{"compound": "ordered In0.75Ga0.25Sb", "space_group": "#160", "method": "revTPSS", "remark": "doubtful: it includes the strain energy of another functional's geometry", "formation energy [eV per atom]": 0.0}
{"compound": "As2O9Si3", "space_group": "#176", "method": "PBE+D3(BJ)", "density [g/cm³]": 3.324, "mean distance to the nearest neighbour [Å]": 1.660, "lattice constant a [Å]": 6.832, "lattice constant c [Å]": 9.345, "mean distance from the As site to its 3 nearest neighbours [Å]": 1.825}
{"compound": "Ag2O4PbPd", "space_group": "#119", "system": "at p = 1.5 GPa", "method": "MACE-MPA-0 (machine-learned potential)", "volume [Å³ per atom]": 14}
{"compound": "ordered Ge0.25Si0.75C", "space_group": "#156", "method": "PBEsol", "remark": "without LO-TO splitting", "highest zone-center phonon frequency [cm⁻¹]": 894}
{"compound": "CaO6PbTi2", "space_group": "#107", "method": "MACE-MPA-0 (machine-learned potential)", "remark": "without LO-TO splitting", "highest zone-center phonon frequency [cm⁻¹]": 785}
{"compound": "cobalt(II) selenide", "space_group": "#194", "method": "PET-OMat-S (machine-learned potential)", "volume [Å³ per atom]": 15, "measured": "volume 15.12 Å³/atom (diffraction)"}
{"compound": "ordered Ga0.5Al0.5P", "space_group": "#156", "method": "PBEsol", "lattice constant a [Å]": 3.847, "lattice constant c [Å]": 19.00, "density [g/cm³]": 3.245, "mean distance to the nearest neighbour [Å]": 2.359}
{"compound": "barium carbide", "space_group": "#139", "system": "fixed SrC2 cell", "method": "rSCAN", "calculated band gap [eV]": 1.0}
{"compound": "HLiNbO10P3", "space_group": "#5", "method": "revPBE", "calculated band gap [eV]": 0.0}
{"compound": "CoO8Pb2V2", "space_group": "#11", "method": "r2SCAN", "net magnetic moment [μB per atom]": 0.0}
{"compound": "α-quartz germanium dioxide", "system": "+0.75% equibiaxial strain in (11-20)", "method": "PBE", "energy relative to the unstrained cell [meV/atom]": 0.361, "mean in-plane stress, positive in tension [GPa]": 0.634}
{"compound": "InO3W", "space_group": "#221", "system": "uniaxial [001] strain of +0.75%", "method": "PBEsol", "volume [Å³ per atom]": 12}
{"compound": "ordered Hf0.5Ti0.5O", "space_group": "#150", "method": "CHGNet 0.3.0 (machine-learned potential)", "volume [Å³ per atom]": 12}
{"compound": "ordered SnS0.5Se0.5", "space_group": "#31", "system": "at p = 2 GPa", "method": "r²SCAN+rVV10", "volume [Å³ per atom]": 25}
{"compound": "CdI2-type hafnium diselenide", "system": "(0001) plane strained biaxially by -4.5%, remaining dimensions unchanged", "method": "PBE+D3(BJ)", "remark": "without LO-TO splitting", "highest zone-center phonon frequency [cm⁻¹]": 239}
{"compound": "lanthanum lutetium oxide", "space_group": "#156", "method": "MACE-MPA-0+D3(BJ) (machine-learned potential)", "formation energy [eV per atom]": -3.7}
{"compound": "ordered Mg0.5Zn0.5O", "space_group": "#156", "system": "uniaxial [0001] strain of -3%", "method": "PBE", "remark": "without LO-TO splitting", "highest zone-center phonon frequency [cm⁻¹]": 518}
{"compound": "CdI4Pb", "space_group": "#123", "method": "PBE", "lowest optical phonon at the zone centre (negative if imaginary) [cm⁻¹]": -67.89}
{"compound": "In2N5Sc2Y", "space_group": "#166", "system": "-0.5% equibiaxial strain in (0001)", "method": "PBE", "strain normal to the (0001) plane [%]": 0.265}
{"compound": "MgPbS2", "space_group": "#160", "system": "at p = 6 GPa", "method": "SevenNet-0 (machine-learned potential)", "volume [Å³ per atom]": 25}
{"compound": "cubic perovskite lead metastannate", "system": "at p = 9 GPa", "method": "r2SCAN", "lowest optical phonon at the zone centre (negative if imaginary) [cm⁻¹]": -107.4}
{"compound": "tungsten disulfide", "system": "freestanding sheet, under an in-plane biaxial strain of +1%", "method": "PBE", "electron affinity [eV]": 4.1}
{"compound": "PbCdGeSe4", "space_group": "I-4", "method": "PBEsol", "formation energy [eV per atom]": -0.3}
{"compound": "ordered Mg0.5Zn0.5GeO3", "space_group": "#15", "method": "PBEsol", "calculated smallest direct gap [eV]": 2.558}